Calculated properties

CoNiPt2 (space group P4/mmm) / r²SCAN / maximum local magnetic moment 2.19 μ_B / net magnetization 0.82 T / abs(P(EF)) 68 % / E(lowest non-FM order) − E(FM) 34 meV per magnetic atom
lithium manganese oxide (Li₅Mn₆O₁₂) (space group P1) / r²SCAN / maximum local magnetic moment 3.20 μ_B / net magnetization 0.00 T / E(lowest non-FM order) − E(FM) -71 meV per magnetic atom
Ba7In3O2 (space group I4/mmm) / r²SCAN / maximum local magnetic moment 0.58 μ_B / net magnetization 0.00 T / abs(P(EF)) 0.00 % / E(lowest non-FM order) − E(FM) -7 meV per magnetic atom
K₂Ni(NO₃)₄ (space group Cc) / r2SCAN+rVV10 (remark: the magnetic order is undecided) / maximum local magnetic moment 1.65 μ_B / net magnetization 0.00 T / E(lowest non-FM order) − E(FM) 0.0 meV per magnetic atom
Sr-Rh-Cu compound Sr₂Rh₂Cu (space group Immm) / r²SCAN / maximum local magnetic moment 0.48 μ_B / net magnetization 0.00 T / abs(P(EF)) 0.00 % / E(lowest non-FM order) − E(FM) -7 meV per magnetic atom
Fe2IrSi (space group F-43m) / r²SCAN / maximum local magnetic moment 3.02 μ_B / net magnetization 1.23 T / abs(P(EF)) 2 % / E(lowest non-FM order) − E(FM) 173 meV per magnetic atom
Ag₈Nb(BC₄N₄)₇(CN)₄ (space group R3) / r²SCAN (remark: the magnetic order is undecided) / maximum local magnetic moment 0.80 μ_B / net magnetization 0.02 T / E(lowest non-FM order) − E(FM) 0.0 meV per magnetic atom
copper hypophosphite (Cu(H₂PO₂)₂) (space group P2₁/c) / r2SCAN+rVV10 (remark: the magnetic order is undecided) / maximum local magnetic moment 0.72 μ_B / net magnetization 0.10 T / E(lowest non-FM order) − E(FM) 0.0 meV per magnetic atom
Sr-Ni-Cd compound SrNi₂Cd (space group Pmma) / r²SCAN (remark: the magnetic order is undecided) / maximum local magnetic moment 0.20 μ_B / net magnetization 0.04 T / abs(P(EF)) 9 % / E(lowest non-FM order) − E(FM) 0.0 meV per magnetic atom
lanthanum tungsten oxide (LaWO₄) (space group P2/c) / r2SCAN+U / maximum local magnetic moment 0.37 μ_B / net magnetization 0.00 T / E(lowest non-FM order) − E(FM) -9 meV per magnetic atom
orthorhombic perovskite gadolinium orthogallate / HSE / maximum local magnetic moment 6.87 μ_B / net magnetization 0.00 T / E(lowest non-FM order) − E(FM) -1 meV per magnetic atom
Sr-Ni-Zn compound Sr₂Ni₉Zn (space group Cmmm) / r²SCAN / maximum local magnetic moment 0.65 μ_B / net magnetization 0.25 T / abs(P(EF)) 64 % / E(lowest non-FM order) − E(FM) 31 meV per magnetic atom
Co₂₁Ge₂B₆ (space group Fm3̄m) / r²SCAN / maximum local magnetic moment 2.09 μ_B / net magnetization 1.03 T / abs(P(EF)) 48 % / E(lowest non-FM order) − E(FM) 26 meV per magnetic atom [experiment: saturation moment per atom 0.406 μB (Cr23C6 type)]
lithium cuprate (Li₂CuO₂) (space group Immm) / r2SCAN+U / maximum local magnetic moment 0.66 μ_B / net magnetization 0.00 T / E(lowest non-FM order) − E(FM) -3 meV per magnetic atom [experiment: ordered moment 0.92 μB (for Cu, very low temperature), saturation moment per atom 0.198 μB (single crystal, in a saturating field, 1.45 K, pulsed-field magnetization to 60 T)]
hafnium titanium tantalum oxide (Hf₈Ti₁₅TaO₄₈) (space group Cm) / r²SCAN (remark: the magnetic order is undecided) / maximum local magnetic moment 0.28 μ_B / net magnetization 0.01 T / E(lowest non-FM order) − E(FM) 0.0 meV per magnetic atom
barium chromate(V) (Ba₃Cr₂O₈) (space group R3̄m) / r²SCAN (remark: the magnetic order is undecided) / maximum local magnetic moment 0.74 μ_B / net magnetization 0.00 T
Fe-Ir compound Fe₅Ir (space group Cmmm) / r²SCAN / maximum local magnetic moment 2.92 μ_B / net magnetization 2.30 T / abs(P(EF)) 44 % / E(lowest non-FM order) − E(FM) 153 meV per magnetic atom
Sr-Sc-Bi compound SrScBi (space group I4/mmm) / r2SCAN+rVV10 (remark: the magnetic order is undecided) / maximum local magnetic moment 0.55 μ_B / net magnetization 0.10 T / abs(P(EF)) 56 % / E(lowest non-FM order) − E(FM) 2.7 meV per magnetic atom
copper tin fluoride (CuSnF₆) (space group P1̄) / r2SCAN+rVV10 (remark: the magnetic order is undecided) / maximum local magnetic moment 0.80 μ_B / net magnetization 0.00 T / E(lowest non-FM order) − E(FM) 0.0 meV per magnetic atom
hafnium tin technetium oxide (Hf₁₂Sn₃TcO₃₂) (space group C2) / PBE0 (remark: the magnetic order is undecided) / maximum local magnetic moment 1.80 μ_B / net magnetization 0.06 T
Pb8MnZr7O24 (space group Pm-3m) / r2SCANh / maximum local magnetic moment 2.64 μ_B / net magnetization 0.00 T
barium vanadium oxide (Ba₁₂V₄O₁₉) (space group C2/m) / r²SCAN (remark: the magnetic order is undecided) / maximum local magnetic moment 0.85 μ_B / net magnetization 0.07 T / abs(P(EF)) 100 % / E(lowest non-FM order) − E(FM) 1 meV per magnetic atom
barium vanadium tungsten oxide (BaVWO₆) (space group C2/c) / r2SCAN+U (remark: the magnetic order is undecided) / maximum local magnetic moment 0.80 μ_B / net magnetization 0.09 T / E(lowest non-FM order) − E(FM) 0.0 meV per magnetic atom
lithium nickel cobalt oxide (Li₄Ni₅Co₃O₁₆) (space group Cm) / r2SCAN+U (remark: the magnetic order is undecided) / maximum local magnetic moment 1.63 μ_B / net magnetization 0.05 T / E(lowest non-FM order) − E(FM) -15 meV per magnetic atom
palladium chromium titanium oxide (PdCrTiO₆) (space group P4₂nm) / r2SCAN+U / maximum local magnetic moment 1.77 μ_B / net magnetization 0.25 T / E(lowest non-FM order) − E(FM) 2 meV per magnetic atom
Fe3Rh3Sn2 (space group Pmmm) / r²SCAN / maximum local magnetic moment 3.27 μ_B / net magnetization 0.00 T / abs(P(EF)) 0.00 % / E(lowest non-FM order) − E(FM) -10 meV per magnetic atom
KMnF4 (space group P21/c) / r²SCAN (remark: the magnetic order is undecided) / maximum local magnetic moment 3.23 μ_B / net magnetization 0.54 T [experiment: KMnF4 (phase not stated): ordered moment 3.06 μB (for Mn, 1.6 K, neutron powder diffraction)]
RuGa₃₁Sb₂₄As₈ (space group Cm) / r2SCAN+rVV10 / maximum local magnetic moment 0.34 μ_B / net magnetization 0.00 T / E(lowest non-FM order) − E(FM) -18 meV per magnetic atom
Co-Ni-Ga compound CoNiGa₂ (space group Fm3̄m) / r²SCAN / maximum local magnetic moment 1.18 μ_B / net magnetization 0.33 T / abs(P(EF)) 23 % / E(lowest non-FM order) − E(FM) 35 meV per magnetic atom
Gd-Ga compound GdGa₂ (space group P6/mmm) / r²SCAN / maximum local magnetic moment 7.17 μ_B / net magnetization 0.00 T / abs(P(EF)) 0.00 % / E(lowest non-FM order) − E(FM) -9 meV per magnetic atom
cobalt manganese antimonide (Co₂MnSb) (space group P4/mmm) / r²SCAN / maximum local magnetic moment 3.62 μ_B / net magnetization 1.29 T / abs(P(EF)) 100 % / E(lowest non-FM order) − E(FM) 92 meV per magnetic atom
Ca₁₆AgSi₇O₃₂ (space group Cm) / r²SCAN (remark: the magnetic order is undecided) / maximum local magnetic moment 0.67 μ_B / net magnetization 0.04 T / E(lowest non-FM order) − E(FM) 0.0 meV per magnetic atom